Computed values

Zn2CdS3 (space group Cmc21), (100) surface, 17.8 Å film | HSE06@PBE | calculated Eg^dir: 3.108 eV
wurtzite AlN (space group P63mc), (10-10) surface, 13.6 Å film | PBE | calculated Eg^dir: 2.778 eV; vs experimental value: bulk AlN (wurtzite, P63mc): band gap = 6.3 eV (298 K)
magnesium zinc oxide (MgZn₂O₃) (space group Imm2), (010) surface plane, 14.5 Å slab | HSE06@PBE | calculated Eg^dir: 3.370 eV; vs experimental value: MgZn2O3 (alloy, P63mc): band gap = 3.99 eV (film, optical transmission)
alpha-MgH2 (space group P42/mnm) | PBEsol+D3(BJ) | calculated Eg^dir: 4.404 eV
rock-salt rubidium chloride (001), 6.5 Å slab | HSE06 | calculated Eg^dir: 5.925 eV; vs experimental value: bulk RbCl (rocksalt, Fm-3m): band gap = 8.2 eV (80 K, direct, Γ15(3/2)-Γ1 interband threshold, optical absorption)
germanium monophosphide (space group C2/m), 2D sheet, 1L nanosheet | PBE+rVV10L (remark: doubtful: the result may owe much to the strain of another method's geometry) | calculated Eg^dir: 1.494 eV; vs experimental value: bulk GeP (C2/m): band gap = 0.9 eV
thallium aluminum indium selenide (Tl₂AlInSe₄) (space group I-42m), (100) surface plane, 12.0 Å slab | r2SCAN | calculated Eg^dir: 1.242 eV
SnGeSi₄ (space group P3m1) | HSE06@PBE | calculated Eg^dir: 0.928 eV
SnGeO4 (space group Cmmm) | HSE06 | calculated Eg^dir: 2.795 eV
wurtzite aluminium phosphide (11-20), 11.7 Å slab | HSE06 | calculated Eg^dir: 2.603 eV; vs experimental value: bulk AlP (F-43m): smallest direct gap = 3.62 eV (experimental value from Madelung's handbook)
BiNbS2Se2 (space group Pm), sheet, 2 layers | HSE06 | calculated Eg^dir: 0.667 eV
2H-tin(IV) sulfide, 2D sheet, 5-layer slab | LDA | calculated Eg^dir: 1.497 eV; vs experimental value: bulk SnS2 (P-3m1): smallest direct gap = 2.88 eV (optical measurement)
MgSr₂B₂S₆ (100) (space group C2/m), 14.5 Å slab | HSE06@PBE | calculated Eg^dir: 2.559 eV
indium gallium selenide (InGaSe₂) (space group P3m1), 2D sheet, 2-layer slab | PBE0@PBE | calculated Eg^dir: 2.363 eV
zirconium orthosilicate (space group I4₁/amd) | RPBE | calculated Eg^dir: 4.660 eV
anatase-type zirconium oxide (100), 8.1 Å slab | HSE06@PBE | calculated Eg^dir: 6.032 eV; vs experimental value: bulk ZrO2 (monoclinic, P21/c): smallest direct gap = 5.3 eV (electron energy loss spectroscopy)